## CdZnO2 [P3m1], pressurized to 5 GPa
PBE+U results
remark: without LO-TO splitting
highest-frequency Γ mode without LO–TO splitting: 560 cm-1

## NaBiTi2O6 [P4/mmm]
DFT (PBEsol) results
remark: doubtful
harmonic mean of the directional hole effective masses: 1.454 mₑ

## NbZr2O6 [P-3m1]
r2SCAN meta-GGA results
ρ_calc: 6.368 g/cc
average nearest-neighbor distance: 2.173 Å
unit cell dimension a: 3.573 Å
length of lattice vector c: 8.758 Å
⟨dNN⟩ (Nb site, 8-fold coordination): 2.164 Å

## Fe2CoAu [P4/mmm], -3% biaxial strain in the (110) plane
DFT (PBEsol) results
net magnetization: 1.79 Bohr magnetons per atom

## WC-type niobium mononitride
AM05 results
V/N: 10.8 Å³/atom
measured: volume 10.44 Å³/atom (diffraction)

## InB4N5 [R3m]
r2SCAN meta-GGA results
V/N: 7.6 Å³/atom

## Zr2Au2In [P4/mbm]
DFT (PBE) results
ρ_calc: 10.96 g/cc
average nearest-neighbor distance: 2.830 Å
unit cell dimension a: 7.636 Å
length of lattice vector c: 3.593 Å
⟨dNN⟩ (Au site, 9-fold coordination): 2.901 Å

## GeSi3 [P3m1], (10-10) in-plane biaxial strain of -2%
GFN1-xTB (tight binding) results
lowest zone-centre optic mode frequency (negative when imaginary): 69.09 cm-1

## HfZrTi2O8 [Pmm2], shear strain of +1.5% between the [001] and [010] directions
r²SCAN+D3(BJ)-ATM results
electron effective mass m*: 0.79 mₑ

## GaAl3O6 [R3], +3% uniaxial strain along [0001]
PBE+D3(BJ) results
computed energy band gap: 4.58 eV
measured: GaAl3O6 (alloy, R-3c): band gap 7.88 eV (film, XPS energy-loss onset)

## Hf4S2Se3Te3 [P3m1]
PBE+D3(BJ) results
formation energy: -1.22 eV/atom

## ScLuAl2O6 [R3]
MACE-MPA-0 (machine-learned potential) results
formation energy: -3.40 eV/atom

## LiSbSe2 [Cm]
DFT (PBE) results
remark: without LO-TO splitting
highest-frequency Γ mode without LO–TO splitting: 219 cm-1

## simple cubic arsenic
DFT (PBE) results
V/N: 20.4 Å³/atom
measured: As (R-3m): volume 21.52 Å³/atom (299 K, diffraction)

## WMoO6 [P4/nmm], ordered, space group P4/nmm, 33% unlike pairs
r2SCAN meta-GGA results
V/N: 14.1 Å³/atom

## Ti2SiGe [Pmmm], (001) in-plane biaxial strain of +1%
DFT (PBE) results
maximum distance from Ti to its first-shell neighbors: 2.912 Å
εzz (z normal to the (001) plane): -1.246 %